Experiment gives GaP (F-43m) a smallest direct gap of 2.77 eV (E0 transition). G0W0@PBE gives zinc-blende GaP (space group F-43m) (on the r2SCAN structure) a calculated direct gap E$_{g}$^dir of 2.65 eV.
Measurements on K2Ce(PO4)2 (P21/c) find a band gap of 2.46 eV (optical absorption). DFT-HSE06 gives K2Ce(PO4)2 (space group I41/amd) a calculated direct gap E$_{g}$^dir of 3.27 eV.
PBE0 predicts that orthorhombic Sr$_{2}$V$_{3}$O$_{18}$Se$_{5}$ (space group #62) has a calculated direct gap E$_{g}$^dir of 4.86 eV.
Experiment gives BiOBr (P4/nmm) a smallest direct gap of 3.0 eV (293 K, optical absorption). r2SCANh predicts that tetragonal BiOBr (space group #129) has a calculated direct gap E$_{g}$^dir of 3.49 eV.
G0W0@r2SCAN+U predicts that crednerite (MnCuO$_{2}$) (DFT+U geometry obtained with the r2SCAN functional) has a calculated direct gap E$_{g}$^dir of 1.85 eV.
r2SCAN+D4 predicts that monoclinic NaB$_{3}$O$_{5}$ (space group #14) has a calculated direct gap E$_{g}$^dir of 6.01 eV.
B3LYP predicts that pyrite-type OsS$_{2}$ (space group #205) has a calculated direct gap E$_{g}$^dir of 1.88 eV.
DFT-r2SCAN predicts that OsAl2 (space group I4/mmm) has a calculated direct gap E$_{g}$^dir of 1.46 eV.
As measured, AlAs (F-43m) has a smallest direct gap of 3.03 eV (zincblende, 300 K, excitonic gap, photoluminescence). G0W0@r2SCAN predicts that zinc-blende AlAs (geometry: r2SCAN) has a calculated direct gap E$_{g}$^dir of 3.19 eV.
AM05 gives orthorhombic ZnSiN$_{2}$ (space group #33) a calculated direct gap E$_{g}$^dir of 3.69 eV.
HSEsol predicts that monoclinic CuCdSe$_{2}$O$_{6}$ (space group #14) has a calculated direct gap E$_{g}$^dir of 3.92 eV.
r2SCAN+rVV10, corrected for spin-orbit coupling gives Ir2S3 (space group Pbcn) a calculated direct gap E$_{g}$^dir of 1.09 eV.
r2SCANh gives alpha-InCl (space group #198) (structure relaxed with r2SCAN+rVV10) a calculated direct gap E$_{g}$^dir of 2.74 eV.
In the lab, PdS (P42/m) shows a band gap of 1.6 eV (approximate, n-type). OFR2 gives vysotskite (PdS) a calculated direct gap E$_{g}$^dir of 0.19 eV.
PBE0 gives alpha-CaB$_{4}$O$_{7}$ a calculated direct gap E$_{g}$^dir of 8.26 eV.
In experiments on CrBr3 (R-3), the optical gap is 1.68 eV (4.2 K, optical absorption). r2SCAN+D3 predicts that rhombohedral CrBr$_{3}$ (remark: D3 may have made this false) has a calculated direct gap E$_{g}$^dir of 2.08 eV.
r2SCANh predicts that triclinic Ti$_{4}$O$_{7}$ (space group #2) (DFT+U geometry obtained with the r2SCAN functional) has a calculated direct gap E$_{g}$^dir of 0.95 eV.
As measured, GaLiTe2 (I-42d) has a band gap of 2.41 eV. LAK predicts that chalcopyrite GaLiTe$_{2}$ has a calculated direct gap E$_{g}$^dir of 2.14 eV.
DFT-PBE predicts that tetragonal La$_{2}$O$_{2}$Te (space group #139) has a calculated direct gap E$_{g}$^dir of 2.16 eV.
r2SCANh gives monoclinic Pb$_{2}$Nb$_{2}$O$_{15}$Se$_{4}$ (space group #15) a calculated direct gap E$_{g}$^dir of 3.81 eV.
G0W0@HSE06 gives hexagonal InTbO$_{3}$ (space group #185) (geometry: r2SCAN) (remark: 4f levels left out) a calculated direct gap E$_{g}$^dir of 4.69 eV.
When MgMoO4 (C2/m) is measured, the optical gap is 4.97 eV (the energy at which the edge's Urbach tails converge, from 100 to 500 K, by optical absorption, on a single crystal). rev-vdW-DF2 gives beta-MgMoO4 (space group C2/m) a calculated direct gap E$_{g}$^dir of 3.67 eV.
an optimally tuned hybrid with spin-orbit coupling predicts that orthorhombic Pb$_{3}$B$_{3}$O$_{10}$N (space group #62) (geometry: r2SCAN) has a calculated direct gap E$_{g}$^dir of 5.43 eV.
Measurements on CdEr2S4 (Fd-3m) find an optical gap of 1.8 eV (spinel, approximate, optical absorption). mTASK predicts that CdEr$_{2}$S$_{4}$ spinel (geometry: r2SCAN) (remark: 4f levels left out) has a calculated direct gap E$_{g}$^dir of 2.55 eV.
PBE0 gives orthorhombic ZnBaOS (space group #63) (geometry: r2SCAN) a calculated direct gap E$_{g}$^dir of 4.39 eV.
As measured, Ga5Gd3O12 (Ia-3d) has a band gap of 5.66 eV (single crystal, spectroscopic ellipsometry and transmittance). LC-ωPBE predicts that cubic Ga$_{5}$Gd$_{3}$O$_{12}$ (space group #230) (geometry: r2SCAN) has a calculated direct gap E$_{g}$^dir of 10.63 eV.
PBEsol-1/2 predicts that monoclinic CdBi$_{2}$S$_{4}$ (space group #12) (structure relaxed with r2SCAN+rVV10) has a calculated direct gap E$_{g}$^dir of 2.55 eV.
As measured, InLiS2 (Pna21) has a band gap of 3.57 eV (298 K). r2SCANh gives beta-NaFeO2-type InLiS$_{2}$ (geometry: r2SCAN) a calculated direct gap E$_{g}$^dir of 3.36 eV.
Measurements on SrHfO3 (Pnma) find a band gap of 6.1 eV (film, spectroscopic ellipsometry). LC-ωPBE gives SrHfO3 (space group Pnma) (on the r2SCAN structure) a calculated direct gap E$_{g}$^dir of 11.34 eV.
B3LYP gives tetragonal TiCu$_{2}$Rb$_{2}$S$_{4}$ (space group #132) (geometry: r2SCAN) a calculated direct gap E$_{g}$^dir of 3.37 eV.
HISS gives triclinic Ag$_{2}$KSbS$_{3}$ (space group #2) (geometry: r2SCAN) a calculated direct gap E$_{g}$^dir of 2.97 eV.
PBE0 gives tetragonal In$_{3}$Ru (space group #136) a calculated direct gap E$_{g}$^dir of 1.69 eV.